Simulation summary

- Pb2MnO4 (P-421c): rev-vdW-DF2 V/N 15 Å3/atom; vs expt.: volume 14.98 Å³/atom (diffraction)
- SrAuSi3 (I4mm, No. 107): optB86b-vdW V/N 19 Å3/atom
- Sr-122 (SrFe2As2) (I4/mmm, No. 139): vdW-DF-cx V/N 18 Å3/atom; vs expt.: volume 19.04 Å³/atom (diffraction)
- NdFeO3 (Pnma): HSEsol V/N 12 Å3/atom; vs expt.: volume 11.82 Å³/atom (293 K, diffraction)
- cesium antimony bromide (Cs3Sb2Br9) (P-3m1, No. 164): r²SCAN+D4 V/N 38 Å3/atom; vs expt.: volume 37.80 Å³/atom (diffraction)
- wurtzite cadmium sulfide: DFT-PBE V/N 26 Å3/atom; vs expt.: volume 25.12 Å³/atom (diffraction)
- zinc selenite (ZnSeO3) (Pbca, No. 61): PBE+D3 V/N 14 Å3/atom; vs expt.: volume 13.40 Å³/atom (diffraction)
- chalcopyrite copper indium diselenide: AM05 V/N 24 Å3/atom; vs expt.: volume 24.30 Å³/atom (293 K, diffraction)